germanium diselenide in P-3m1 by vdW-DF3-opt2 => formation energy from the elements -0.12 eV/atom; vs experiment: GeSe2 (P21/c): formation enthalpy -102 kJ/mol (by combustion calorimetry in fluorine)
PtPb in P6_3/mmc by DFT (r2SCAN) => formation energy from the elements -0.30 eV/atom; vs experiment: formation enthalpy -69.39 kJ/mol, or -0.3596 eV/atom (high-temperature direct synthesis calorimetry)
Sn15ReTe16 in R3m by r2SCAN+rVV10 => formation energy from the elements -0.17 eV/atom
6H-perovskite LiBa3Ir2O9, spin polarisation off by DFT (r2SCAN) => formation energy from the elements -1.97 eV/atom
Tb4Ru3Cu in P4/mmm by DFT (r2SCAN) => formation energy from the elements -0.37 eV/atom
InS in I4/mmm by r2SCAN+rVV10 => formation energy from the elements -0.68 eV/atom; vs experiment: InS (Pnnm): formation enthalpy -33.6 kcal/mol (298 K, combustion calorimetry)
K2BaOsO6 in P2_1/c, spin polarisation off by DFT (r2SCAN) => formation energy from the elements -1.78 eV/atom
ordered CaMg0.5Zn0.5 in Fm-3m by DFT (r2SCAN) => formation energy from the elements -0.11 eV/atom
BaCaPrBiO6 in P-1 by r2SCAN+rVV10 => formation energy from the elements -2.59 eV/atom
ZrO2 in Pca21 by HSEsol => formation energy from the elements -3.68 eV/atom; vs experiment: ZrO2 (monoclinic, P21/c): formation enthalpy -1100.6 kJ/mol (298 K)
Mn3Co4Ga in Im-3m by DFT (r2SCAN) => formation energy from the elements -0.15 eV/atom
Rb16K7CuRh8Cl48 in Cm by HSEsol => formation energy from the elements -1.62 eV/atom